{"compound": "rhombohedral PbLa2ZnO6", "space_group": "R-3", "method": "r2SCAN", "volume per atom [Å3/atom]": 14}
{"compound": "C7H8N4S", "space_group": "P21", "system": "-3% biaxial strain in the (001) plane, other dimensions held", "method": "r2SCAN+D3(BJ)", "energy relative to the unstrained structure [meV/atom]": 2.031, "average in-plane stress (σ_xx + σ_yy)/2 (tensile > 0) [GPa]": -1.255}
{"compound": "tetragonal Co2RhFe", "space_group": "P4/mmm", "method": "TPSS", "remark": "doubtful: it includes the strain energy of another functional's geometry", "ΔE_f [eV/atom]": 0.0}
{"compound": "orthorhombic Y4SiGeS2", "space_group": "Cmmm", "method": "PBEsol", "ΔE_f [eV/atom]": -1.5}
{"compound": "cubic CaCu3Te4", "space_group": "P-43m", "method": "SevenNet-l3i5 (machine-learned potential)", "remark": "without LO-TO splitting", "highest-frequency Γ mode without LO–TO splitting [cm-1]": 242}
{"compound": "tetragonal Ni2PtCoW2", "space_group": "P4mm", "method": "PBEsol", "v_t (polycrystal) [km/s]": 2.584, "θ_D^el [K]": 368.0}
{"compound": "LiAlSe2", "space_group": "I-42d", "method": "r2SCAN-L", "theoretical electronic band gap [eV]": 3.4, "experiment": "LiAlSe2 (Pna21): band gap = 3.6 eV (powder, optical band gap)"}
{"compound": "Fe2CrCSn", "space_group": "P4/mmm", "method": "PBEsol", "elastic tensor component C13 [GPa]": 113.1, "elastic tensor component C33 [GPa]": 482.1, "elastic tensor component C44 [GPa]": 98.31, "maximum site-projected spin moment [μ_B]": 1.229, "m_L (most magnetic element) [μ_B]": 0.009, "Poisson's ratio (Hill)": 0.261}
{"compound": "tetragonal BiFeO4", "space_group": "I4_1/a", "system": "under an applied pressure of 1.5 GPa", "method": "HSE06", "remark": "doubtful: the run may have ended in a false, metastable or unconverged electronic or spin state", "volume per atom [Å3/atom]": 12}
{"compound": "orthorhombic TiCrF5", "space_group": "Immm", "method": "RPA@PBEsol", "remark": "doubtful: it includes the strain energy of another functional's geometry", "ΔE_f [eV/atom]": -2.9}
{"compound": "tetragonal AgMg2BaSi", "space_group": "I4mm", "system": "under biaxial strain of +1% in the (001) plane", "method": "r2SCAN", "remark": "doubtful: the average over energy may be far from the value at the Fermi level itself, and can even change the other way", "density of electronic states g(E) within roughly 0.2 eV on either side of the Fermi level [states/eV per atom]": 0.419}
{"compound": "wurtzite indium arsenide", "system": "strained +6.75% in shear between [0001] and [1-100]", "method": "TM", "remark": "doubtful: the gap is so narrow that the bands may be crossed or inverted", "theoretical electronic band gap [eV]": 0.1, "experiment": "InAs (wurtzite, P63mc): band gap = 0.48 eV (nanostructure, 10 K, polarized photocurrent spectroscopy)"}
{"compound": "orthorhombic Mn2SeTe", "space_group": "Pmmn", "system": "fixed Cd2SeTe cell", "method": "r2SCAN", "net magnetization [μB per atom]": 2.5}
{"compound": "triclinic C6H14Cl2N2O2Zn", "space_group": "P-1", "method": "rVV10", "volume per atom [Å3/atom]": 10, "experiment": "volume = 11.14 Å³/atom (150 K, diffraction)"}
{"compound": "monoclinic B6As5Sb", "space_group": "Pm", "method": "CAM-B3LYP", "theoretical electronic band gap [eV]": 4.5}
{"compound": "cubic MoHfCa2O6", "space_group": "Fm-3m", "method": "LDA", "density of electronic states g(E) within roughly 0.2 eV on either side of the Fermi level [states/eV per atom]": 0.379}